DFT results

Bi2Te3 in R-3m, No. 166 (at a pressure of 2 GPa) was studied in DFT-r2SCAN, where its volume equals 32 Å³/atom. Measurements on Bi2Te3 (R-3m) at ambient pressure find a volume of 33.95 Å³/atom (diffraction).
Within DFT-r2SCAN, H4MnO2Cl2 in C2/m, No. 12 (ε_[001] = +3%, uniaxial) (remark: not the ground state) is found to have a longest distance from H to its first shell of neighbours of 0.977 Å and a mean transverse strain of -0.768 %.
ordered Zr2FePtSb0.5As1.5 in C2, No. 5 (under biaxial strain of -4.5% in the (100) plane, other dimensions fixed) was studied in vdW-DF3-opt2, where its computed band gap equals 1.1 eV.
Ti2NbCo8Al in Fmmm (+2% biaxial strain in the (001) plane) was studied in DFT-HSE06, where its density of states within about 0.4 eV of the Fermi level equals 0.418 states/eV per atom.